First-principles data

* Ni₆Zn₈Ga(101̄1) surface (R3̄), slab thickness = 11.1 Å: HSE12s (remark: doubtful: it includes the strain energy of another functional's geometry) surface formation energy 1.4 J/m2
* Y₂PtZn₃ (Pmm2): r²SCAN electronic density of states near the Fermi level (within about 0.4 eV) 0.588 states/eV per atom
* Sn3O4 (P21/c), Pb substituting for Sn (3-fold site), 1 in 12: BEEF-vdW computed widest band gap in the vicinity of the Fermi level 2.014 eV, computed gap between the highest occupied and lowest unoccupied levels 2.014 eV; vs observed: Sn3O4 (P21/c): band gap = 2.61 eV (nanostructure, diffuse reflectance)
* Sr₃Ni (P6₃22): r²SCAN elastic tensor component C44 10.81 GPa, Poisson's ratio νH in the Hill approximation 0.245, longitudinal sound velocity vl (polycrystalline) 3.213 km/s, shear sound speed (polycrystalline) 1.867 km/s, Debye temperature derived from elastic moduli 178.7 K